Calculated properties

compound & space group & system & experiment & method & result \\
\hline
tantalum diselenide & Fmm2 & +2% biaxial strain in the (010) plane & unstrained TaSe2 (P63/mmc): volume 21.58 Å³/atom (diffraction) & r2SCAN+D3(BJ) & average volume per atom 23.1 Å³/atom \\
Ga$_4$NAs$_3$ & Cm & at 10 GPa & - & r²SCAN & largest As–ligand distance in the first coordination shell 2.457 angstrom; ΔV/V$_0$ -9.022 % \\